TlBiP2S6 in P21 was studied in HSE, where its computed minimum direct energy gap equals 2.50 eV. In the lab, it shows a band gap of 1.81 eV (optical). Na5Ru3O10 in C2/m was studied in r²SCAN, where its ρ equals 4.20 g/cm^3, its E$_{hull}$ (compound itself excluded from the hull) equals 54 meV per atom and its cohesive energy of the solid equals 4.37 eV per atom.